1. Be2Mg2SSe3 (space group Cm): AK13 (remark: doubtful) directionally averaged hole effective mass (harmonic mean) 0.762 mₑ
2. ScHfN (space group P3m1): PBEsol (remark: doubtful) phonon-limited basal-plane resistivity at 300 K 35.26 uOhm cm, ρ_ph(300 K) along c 53.73 uOhm cm, electron-phonon coupling parameter 0.356, electron mean free path (EMFP) at 300 K 4.438 nm
3. CHf2Sb (space group P63/mmc): LAK average DOS within approximately ±0.2 eV of the Fermi level 0.423 states/eV per atom
4. tetragonal BaO2: MACE-MPA-0 (machine-learned potential) average volume per atom 17.4 Å3/atom [experiment: volume 16.33 Å³/atom (diffraction)]